DFT results

Q: What does PET-OMat-S (machine-learned potential) give for Al₂NiZnZr₂ [C2/m, No. 12]?
A: The V/N is 17.0 Å³/atom.

Q: What does PET-OMat-S (machine-learned potential) give for C₃Hf₂Zr [P2/m, No. 10]?
A: The V/N is 12.7 Å³/atom.

Task: estimate the DFT-PBEsol result for CrF₆Rb₂ [Fm-3m, No. 225].
Answer: V/N 16.9 Å³/atom
When it is measured, the volume is 17.20 Å³/atom (diffraction).

Task: estimate the PET-OMAD-S (machine-learned potential) result for GeHfN₄Si [Cc, No. 9].
Answer: V/N 11.4 Å³/atom

Task: estimate the PBE+D3(BJ) result for NbSe₄W [Cm, No. 8].
Answer: V/N 20.2 Å³/atom

Q: What does DFT-PBEsol give for zirconium(III) nitride [P6₃/mmc, No. 194]?
A: The V/N is 11.8 Å³/atom.
Measurements on ZrN (Fm-3m) find a volume of 11.99 Å³/atom (diffraction).

Q: What does DFT-r2SCAN give for galena (lead monosulfide)?
A: The V/N is 26.4 Å³/atom.
When it is measured, the volume is 26.15 Å³/atom (diffraction).

Q: What does MACE-MPA-0 (machine-learned potential) give for ordered Cd₀.₅Zn₀.₅O [Pmmm, No. 47]?
A: The V/N is 11.9 Å³/atom.

Q: What does PET-OMAD-S+D3(BJ) (machine-learned potential) give for S₂Se₂SnZr [Pm, No. 6]?
A: The V/N is 22.3 Å³/atom.

Task: estimate the PET-OMAD-S (machine-learned potential) result for LiGaS2 [R3m].
Answer: V/N 19.6 Å³/atom
As measured, LiGaS2 (Pna21) has a volume of 20.01 Å³/atom (diffraction).

Task: estimate the DFT-PBEsol result for bismuth oxysulphide [I4/mmm, No. 139].
Answer: V/N 17.3 Å³/atom

Q: What does BLYP give for indium mononitride [F-43m, No. 216]?
A: The V/N is 17.1 Å³/atom.
Measurements on InN (P63mc) find a volume of 15.39 Å³/atom (diffraction).